With DFT-LDA, we obtain for HgTe (No. 62) a volume of 30.7 Å³ per atom. As measured, HgTe (F-43m) has a volume of 34.01 Å³/atom (diffraction).
Calculations on Hf2Mn2Zn (Immm) with r²SCAN yield a volume of 15.9 Å³ per atom.